Calculated properties

When Ba2ScBiN6 (P4/mmm) (+2.4% uniaxial strain along [110]) is calculated with MGGAC, the density of states within about 0.2 eV of the Fermi level is 1.052 states/eV per atom.
When LaY2Co2B2O3 (I4/mmm) (+1% biaxial strain in the (001) plane) is calculated with rMS-RPBEl, the density of states within about 0.2 eV of the Fermi level is 0.293 states/eV per atom.
When CuZnGa₂ (Cmcm) ((010) plane strained biaxially by -3%, remaining dimensions unchanged) is calculated with r2SCAN, the density of states within about 0.2 eV of the Fermi level is 0.230 states/eV per atom, the energy relative to the unstrained cell is 19.45 meV/atom and the mean in-plane stress, positive in tension is -7.156 GPa.
When Rh₂In₃ (P3̄m1) is calculated with r2SCAN, the density of states within about 0.2 eV of the Fermi level is 0.616 states/eV per atom.
When VCo (P4/nmm) is calculated with HSE06 (remark: doubtful), the density of states within about 0.2 eV of the Fermi level is 0.461 states/eV per atom, the spin polarisation near the Fermi level is -20.68 % and the largest spin moment on one atom is 1.862 μB.
When Zr2Ge (P4/nmm) is calculated with LDA, the density of states within about 0.2 eV of the Fermi level is 0.662 states/eV per atom.
We ran HSE06+D3(BJ) on NiNb2S4Se2 (C2/m) and found that its density of states within about 0.2 eV of the Fermi level is 0.140 states/eV per atom.
When TiPt₂Al (P4/mmm) (cell parameters taken from TiCu₂Al) is calculated with HSE12, the density of states within about 0.2 eV of the Fermi level is 0.476 states/eV per atom and the mean Fermi velocity is 4.814 10⁵ m/s.
When Zr₂Pt₂GaAl (P6̄m2) (applied [11̄00]–[0001] shear of +6.75%) is calculated with PBEsol, the density of states within about 0.2 eV of the Fermi level is 0.540 states/eV per atom, the energy relative to the unstrained cell is 9.804 meV/atom and the shear stress is 2.975 GPa.
We ran r2SCAN on PuGe₃ (Pm3̄m) (remark: not the ground state) and found that its density of states within about 0.2 eV of the Fermi level is 0.852 states/eV per atom, its mean Fermi velocity is 3.797 10⁵ m/s, its spin polarisation near the Fermi level is 34.68 % and its largest spin moment on one atom is 4.959 μB.
When Fe3IrN (Pm-3m) is calculated with r2SCAN, the density of states within about 0.2 eV of the Fermi level is 0.702 states/eV per atom, the spin polarisation near the Fermi level is -71.48 % and the largest spin moment on one atom is 2.862 μB.
We ran r2SCAN+D3(BJ) on SrRuAs (P4/nmm) and found that its density of states within about 0.2 eV of the Fermi level is 0.611 states/eV per atom, its shear modulus (Hill average) is 29.56 GPa, its Young's modulus (Hill average) is 70.30 GPa, its elastic constant C11 is 126.6 GPa, its elastic constant C12 is 35.26 GPa and its elastic constant C13 is 18.37 GPa.
When Mg₂La₂Sb₂O (I4/mmm) is calculated with PBEsol, the density of states within about 0.2 eV of the Fermi level is 0.571 states/eV per atom, the shear modulus (Hill average) is 41.89 GPa, the Young's modulus (Hill average) is 105.2 GPa, the elastic constant C11 is 112.2 GPa, the elastic constant C12 is 62.51 GPa and the elastic constant C13 is 36.71 GPa.
We ran r2SCAN on Ba2ZnAl (Imm2) (remark: doubtful: the k-mesh, or the interpolation on it, may be too coarse) and found that its density of states within about 0.2 eV of the Fermi level is 0.715 states/eV per atom and its mean Fermi velocity is 3.871 10⁵ m/s.
When MgYRh₂Ga₂ (P3̄m1) is calculated with MS0, the density of states within about 0.2 eV of the Fermi level is 0.317 states/eV per atom.
When Sc₅Co₄Pd (P4/mmm) ((001) in-plane biaxial strain of -3%) is calculated with HSE06, the density of states within about 0.2 eV of the Fermi level is 0.196 states/eV per atom.
We ran r2SCAN on SrIrFe (Imma) and found that its density of states within about 0.2 eV of the Fermi level is 0.730 states/eV per atom, its spin polarisation near the Fermi level is -46.84 %, its shear modulus (Hill average) is 40.58 GPa, its Young's modulus (Hill average) is 107.8 GPa, its largest spin moment on one atom is 2.985 μB and its Poisson's ratio (Hill average) is 0.329.
We ran PBEsol on YIrGe₂ (Cmcm) and found that its density of states within about 0.2 eV of the Fermi level is 0.419 states/eV per atom, its shear modulus (Hill average) is 33.57 GPa, its Young's modulus (Hill average) is 92.25 GPa, its Poisson's ratio (Hill average) is 0.374, its longitudinal speed of sound in a polycrystal is 4.234 km/s and its transverse speed of sound in a polycrystal is 1.899 km/s.
When Ba₂Pd₃O₅ (Cmmm) (external pressure of 15 GPa) is calculated with PBEsol, the density of states within about 0.2 eV of the Fermi level is 0.541 states/eV per atom.
When BaOsSbO6 (P312) is calculated with AM05, the density of states within about 0.2 eV of the Fermi level is 0.404 states/eV per atom, the spin polarisation near the Fermi level is 63.05 % and the largest spin moment on one atom is 1.681 μB.
When NbZr₂C₂ (Immm) is calculated with r2SCAN, the density of states within about 0.2 eV of the Fermi level is 0.462 states/eV per atom, the shear modulus (Hill average) is 100.4 GPa, the Young's modulus (Hill average) is 254.6 GPa, the Poisson's ratio (Hill average) is 0.268, the longitudinal speed of sound in a polycrystal is 6.850 km/s and the transverse speed of sound in a polycrystal is 3.858 km/s.
We ran MS0 on MoNi₃ (Pmmn) ((001) in-plane biaxial strain of +1.6%) and found that its density of states within about 0.2 eV of the Fermi level is 0.751 states/eV per atom.
We ran OFR2 on Fe7Ni (Pmmm) and found that its density of states within about 0.2 eV of the Fermi level is 0.738 states/eV per atom, its spin polarisation near the Fermi level is -37.13 % and its largest spin moment on one atom is 2.786 μB.
When AgTlVF₆ (F4̄3m) is calculated with LDA+U, the density of states within about 0.2 eV of the Fermi level is 0.908 states/eV per atom, the spin polarisation near the Fermi level is 100 % and the largest spin moment on one atom is 1.067 μB.
We ran MS-PBEl on Y₄N₃ (R3̄m) (external pressure of 4 GPa) and found that its density of states within about 0.2 eV of the Fermi level is 0.217 states/eV per atom.
When La4CoBiSb (Amm2) is calculated with PBEsol, the density of states within about 0.2 eV of the Fermi level is 0.748 states/eV per atom.
We ran HSE06 on Ti2CrMo (P4/mmm) and found that its density of states within about 0.2 eV of the Fermi level is 0.590 states/eV per atom, its spin polarisation near the Fermi level is -17.73 % and its largest spin moment on one atom is 3.283 μB.
When Co2PtPdSi2 (P-4m2) is calculated with LDA, the density of states within about 0.2 eV of the Fermi level is 0.555 states/eV per atom.
We ran SOGGA on AgSbTe₂ (Amm2) and found that its density of states within about 0.2 eV of the Fermi level is 0.417 states/eV per atom, its mean Fermi velocity is 6.857 10⁵ m/s, its shear modulus (Hill average) is 20.80 GPa, its Young's modulus (Hill average) is 56.48 GPa, its Poisson's ratio (Hill average) is 0.358 and its longitudinal speed of sound in a polycrystal is 3.488 km/s. As measured, AgSbTe2 (alloy, Fm-3m) has a longitudinal speed of sound of 2.758 km/s (97% dense, ultrasonic pulse-echo).
We ran r2SCAN+rVV10 on CoPt₅Zn₄ (P4/mmm) (remark: doubtful: the run may have ended in a false, metastable or unconverged electronic or spin state) and found that its density of states within about 0.2 eV of the Fermi level is 0.317 states/eV per atom, its spin polarisation near the Fermi level is -28.82 % and its orbital moment of the most magnetic element is 0.110 μB.
We ran rev-vdW-DF2 on ordered Ta₀.₅Nb₀.₅W₃ (P4/mmm) and found that its density of states within about 0.2 eV of the Fermi level is 0.387 states/eV per atom.
When Ni₂Se₃ (R3̄) is calculated with HSE06, the density of states within about 0.2 eV of the Fermi level is 0.319 states/eV per atom.